* body-centered cubic Nb, -2% biaxial strain in the (001) plane: LDA volume 17.0 Å³ per atom [expt.: unstrained Nb (Im-3m): volume 17.98 Å³/atom (diffraction)]
* tetragonal BeSe (P4/nmm), +0.5% uniaxial strain along [100]: PET-OMAD-S+D3(BJ) (machine-learned potential) volume 16.9 Å³ per atom